How well do first-principles methods describe Ag2Bi2Al2S3Cl8 (P-62c)?

### Band gap
| source | value | notes |
|---|---|---|
| HSE06 | 2.82 eV | calculated |
| r²SCAN+rVV10 | 2.14 eV | calculated |
| measured | 2.2 eV | powder, diffuse reflectance |